DFT results

Q: What does r2SCAN+D3(BJ) give for CO<sub>2</sub> (P4<sub>2</sub>/mnm)?
A: The calculated lowest direct band-gap energy E<sub>dir</sub> is 7.740 eV.

Task: estimate the HSEsol result for La<sub>2</sub>BiSbO<sub>6</sub> (R3) (with the lattice vectors of Y<sub>2</sub>BiSbO<sub>6</sub>).
Answer: calculated lowest direct band-gap energy E<sub>dir</sub> 3.893 eV

Task: estimate the HSE06+D3 result for N (Immm).
Answer: calculated lowest direct band-gap energy E<sub>dir</sub> 9.728 eV and median of the optical transition energies 13.89 eV
In the lab, N2 (Pa-3) shows an optical gap of 8.5 eV (film, 6 K, VUV absorption).

Q: What does GW (G₀W₀@r2SCAN) give for ScGaO<sub>3</sub> (Pmn2<sub>1</sub>)?
A: The calculated lowest direct band-gap energy E<sub>dir</sub> is 5.331 eV.

Task: estimate the r2SCAN+D3(BJ) result for C<sub>12</sub>H<sub>16</sub>Cl<sub>4</sub>N<sub>2</sub>O<sub>6</sub>Pt (P-1) (P = 2 GPa).
Answer: calculated lowest direct band-gap energy E<sub>dir</sub> 1.696 eV

Q: What does r2SCAN+D3(BJ) give for Hf2ZrSe4Te2 (P-3m1) (+1.5% biaxial strain in the (0001) plane) (remark: doubtful: the gap is so narrow that the bands may be crossed or inverted)?
A: The calculated lowest direct band-gap energy E<sub>dir</sub> is 0.495 eV.

Q: What does HSE06 give for Cu<sub>2</sub>HgSnS<sub>3</sub>Te (Cm) (remark: doubtful)?
A: The calculated lowest direct band-gap energy E<sub>dir</sub> is 0.530 eV.

Task: estimate the HSE06 result for Cs<sub>2</sub>PbCl<sub>5</sub>Br (I4mm).
Answer: calculated lowest direct band-gap energy E<sub>dir</sub> 2.419 eV

Q: What does HSE06 give for stannite-type Cu<sub>2</sub>CdSnTe<sub>4</sub> (+3% strain along the [110] axis, no transverse cell relaxation)?
A: The calculated lowest direct band-gap energy E<sub>dir</sub> is 0.521 eV.

Task: estimate the r²SCAN result for Si<sub>7</sub>Ge<sub>2</sub>Sn<sub>5</sub> (R3m) (remark: doubtful: the gap is so narrow that the bands may be crossed or inverted).
Answer: calculated lowest direct band-gap energy E<sub>dir</sub> 0.048 eV

Task: estimate the PBE0 result for Bi2Te3 (P-3m1) (-1% biaxial strain in the (0001) plane).
Answer: calculated lowest direct band-gap energy E<sub>dir</sub> 1.736 eV
In the lab, unstrained Bi2Te3 (R-3m) shows a smallest direct gap of 0.18 eV.

Q: What does DSH give for MgB2SiN4 (I-42m)?
A: The calculated lowest direct band-gap energy E<sub>dir</sub> is 5.053 eV.

Q: What does HSE06+D3(BJ) give for InGa<sub>7</sub>Te<sub>2</sub>Se<sub>6</sub> (P3m1) (P = 2 GPa)?
A: The calculated lowest direct band-gap energy E<sub>dir</sub> is 0.796 eV.

Q: What does AK13 give for C<sub>14</sub>H<sub>4</sub>S<sub>12</sub> (P-1) (P = 2 GPa)?
A: The calculated lowest direct band-gap energy E<sub>dir</sub> is 1.562 eV.

Q: What does HSE06 give for Na<sub>2</sub>TlBr<sub>3</sub> (Immm)?
A: The calculated lowest direct band-gap energy E<sub>dir</sub> is 3.984 eV.

Q: What does HSE06 give for B<sub>3</sub>P<sub>2</sub>As (P3m1)?
A: The calculated lowest direct band-gap energy E<sub>dir</sub> is 3.530 eV and the hole effective mass (harmonic mean over directions) is 0.260 m_e.

Task: estimate the B1WC result for InBi (P4<sub>2</sub>/mnm) (remark: doubtful: the run may have ended in a false, metastable or unconverged electronic or spin state).
Answer: calculated lowest direct band-gap energy E<sub>dir</sub> 0.307 eV

Q: What does GLLB-SC give for K2BaSnI6 (R3) (at 2 GPa)?
A: The calculated lowest direct band-gap energy E<sub>dir</sub> is 4.565 eV.

Q: What does GGA-PBEsol give for Ag4CuAuNb2Te8 (I-4m2) (at 3 GPa)?
A: The calculated lowest direct band-gap energy E<sub>dir</sub> is 1.168 eV.

Q: What does DSH give for Sr₃Mg₃SeTeS₄ (C2, no. 5)?
A: The calculated lowest direct band-gap energy E<sub>dir</sub> is 3.359 eV.

Q: What does DD-r2SCANH give for PbH<sub>3</sub>Br (Cmc2<sub>1</sub>)?
A: The calculated lowest direct band-gap energy E<sub>dir</sub> is 5.564 eV.

Task: estimate the GLLB-SC result for POF (P2<sub>1</sub>) (+3.6% strain applied along the [001] axis) (remark: doubtful: the cell may not be fully relaxed).
Answer: calculated lowest direct band-gap energy E<sub>dir</sub> 6.859 eV

Q: What does HSE06 give for Mg4SiGeO8 (F-43m) (+0.75% biaxial strain in the (001) plane)?
A: The calculated lowest direct band-gap energy E<sub>dir</sub> is 5.907 eV, the E(ε) − E(0) is 1.048 meV atom⁻¹ and the mean in-plane normal stress in the tension-positive convention is 2.510 GPa.

Task: estimate the GGA-PBEsol result for Zr4Fe2Pt2SbAs3 (C2) (-1.5% biaxial strain in the (100) plane).
Answer: calculated lowest direct band-gap energy E<sub>dir</sub> 1.268 eV